First-principles data

TiZrHf$_2$Se$_8$ [P2, #3], +1.6% (100) biaxial strain
functional: optB88-vdW
theoretical direct band gap: 0.296 eV

ZrV$_3$S$_3$Se$_5$ [Cm, #8]
functional: rev-vdW-DF2
magnetization M: 0.2 μB/atom

chalcopyrite GaAgTe$_2$
functional: PET-MAD-S 1.6 (machine-learned potential)
B$_0$: 45 GPa
measured: bulk modulus = 41.2 GPa (by x-ray diffraction under pressure, on a powder)

V$_3$TaO$_8$ [R-3, #148]
functional: MACE-MPA-0 (machine-learned potential)
remark: doubtful: it relaxed to a cell whose proportions differ from the given one's by over 8%; without LO-TO splitting
ω$_{max}$(Γ): 638 cm^-1

AuSb [P21/m]
functional: PBEsol
N(E) within ~0.2 eV of E$_F$: 0.415 states/eV per atom
average Fermi velocity: 10.56 10⁵ m/s

Co3RuNi4Si4 [Cc]
functional: HSE06
remark: doubtful: it includes the strain energy of another functional's geometry
E − E(Pm ordering): 197.8 meV atom⁻¹

ScRhSn [Pnma]
functional: r2SCAN
density: 7.607 g/cm³
average nearest-neighbor distance ⟨d$_{NN}$⟩: 2.682 Å
cell parameter a: 6.824 Å
b-axis length: 4.484 Å
lattice parameter c: 7.606 Å
⟨d$_{NN}$⟩ (Sn site, 4-fold coordination): 2.646 Å

Ta$_2$PbBaO$_6$ [P4/mmm, #123], -1% (001) biaxial strain
functional: MACE-MPA-0 (machine-learned potential)
strain energy E$_s$: 2.896 meV atom⁻¹
average of the two in-plane principal stresses (tension taken as positive): -3.408 GPa

NbRb$_3$Se$_2$Te$_2$ [Fmm2, #42]
functional: HSE06
theoretical energy band gap: 2.2 eV

Ru3CoAgAl4 [Fmm2], +3.6% biaxial strain in the (001) plane
functional: OFR2
remark: doubtful: the average over energy may be far from the value at the Fermi level itself, and can even change the other way
N(E) within ~0.2 eV of E$_F$: 0.419 states/eV per atom

cubic PbZrO3 [Pm-3m]
functional: LDA+U
effective mass of electrons: 0.27 m_0

NiCuRh$_4$Ru$_6$ [P3m1, #156]
functional: PET-OMat-S (machine-learned potential)
softest optical mode frequency at q = 0 (negative if unstable): 30.72 cm^-1

Cr$_2$Se$_2$ClI [Pmm2, #25], +3% (001) biaxial strain
functional: r²SCAN+rVV10
longest I bond length in the first coordination shell: 2.701 Å
relative change in the (001) interplanar spacing: -2.961 %

AuCr$_4$GeC$_2$ [P-6m2, #187]
functional: PBEsol
softest optical mode frequency at q = 0 (negative if unstable): 62.14 cm^-1

UGe$_2$ [Cmmm, #65]
functional: r2SCAN
remark: doubtful: it includes the strain energy of another functional's geometry
formation energy per atom: -0.3 eV/atom
measured: formation enthalpy = -20.9 kcal/mol (298 K)

FeBaSbO$_6$ [P312, #149], AFM stacking of FM (10-11) layers
functional: r2SCAN
magnetization M: 0.0 μB/atom